First-principles data

Ti2Ir3Al (P4/mmm) by HSE06 -> bulk modulus 255 GPa
V3Ta2WC6 (P4mm) by HSE12 -> volume 9.8 Å³/atom
In3GaSb4 (R-3m) by PBEsol -> lowest optical phonon at the zone centre (negative if imaginary) 41.08 cm⁻¹
Cu2ZrBi2 (P-3m1) by r2SCAN (remark: without LO-TO splitting) -> highest zone-center phonon 204 cm-1
Cu2In2Te3S (C2) by PBEsol -> density 5.910 g/cm³, mean distance to the nearest neighbour 2.442 Å, lattice constant a 13.43 Å, lattice constant b 5.998 Å, lattice constant c 6.016 Å, β of the conventional cell 116.5 °
ZrS2 (R-3m), at 1 GPa by PET-OMAD-S+D3(BJ) (machine-learned potential) (remark: without LO-TO splitting) -> highest zone-center phonon 338 cm-1 [experiment: ZrS2 (P-3m1) at ambient pressure: highest zone-centre phonon 335 cm⁻¹ (Raman at room temperature)]
ordered In0.4Al0.6As (I-4m2), at 4 GPa by r2SCAN -> volume 23.7 Å³/atom
YScCu2Ga2 (P-3m1) by SevenNet-0 (machine-learned potential) -> volume 17.8 Å³/atom
TiWRuAl3 (Amm2) by r2SCAN -> density of states within about 0.2 eV of the Fermi level 0.443 states/eV per atom, Drude plasma energy (mean over directions) 2.551 eV, resistivity times mean free path, ρλ (mean over directions) 24.19 10⁻¹⁶ Ω m²
Ca2AgCd (P4/mmm) by HSEsol -> density of states within about 0.2 eV of the Fermi level 0.604 states/eV per atom
In2Sb (C2/m) by r2SCAN (remark: without LO-TO splitting) -> highest zone-center phonon 117 cm-1
PdCd2Ga (Fmmm), at the lattice parameters of PdAu2Ga by PBEsol -> density of states within about 0.4 eV of the Fermi level 0.319 states/eV per atom, highest zone-centre vibration of the computed cell 220.6 cm⁻¹